Sr3Mg3In8 (space group Immm, No. 71) by r2SCAN → calculated E_gap 0.00 eV
KAg2InF6 (space group P2_1/c, No. 14) by r2SCAN → formation energy per atom -2.21 eV atom⁻¹
C13H17FO3S (space group P2_1, No. 4) by r²SCAN+rVV10 shifted to the HSE06 gap → refractive index at 589 nm nearly normal to the bc plane 1.60, real part of the refractive index for E ∥ b at 589 nm 1.71, n (λ = 589 nm, E at 3° to c) 1.77
SiAs (space group Cmc2_1, No. 36) by HSE06 → calculated E_gap 1.86 eV; vs experimental value: SiAs (C2/m): band gap 1.45 eV (powder, diffuse reflectance)
BaCu2Zn (space group R3m, No. 160) by r2SCAN → Fermi-level density of states 0.61 per eV per atom
Ba2RhIrSn4 (space group Amm2, No. 38) by r2SCAN → Ba 5d projected DOS at the Fermi level (states/eV per Ba atom) 0.36, Rh 4d projected DOS at the Fermi level (states/eV per Rh atom) 0.47, Ir 5d projected DOS at the Fermi level (states/eV per Ir atom) 0.50, Sn 5s projected DOS at the Fermi level (states/eV per Sn atom) 0.041, Sn 5p projected DOS at the Fermi level (states/eV per Sn atom) 0.35
Hf4Ni2S (space group C2/m) by r2SCAN → N(E_F) including spin-orbit coupling 0.56 per eV per atom, cohesive energy per atom with spin-orbit coupling (SOC) 5.89 eV atom⁻¹
FrNiVF6 (space group Imma, No. 74) by HSE06 → calculated E_gap 3.71 eV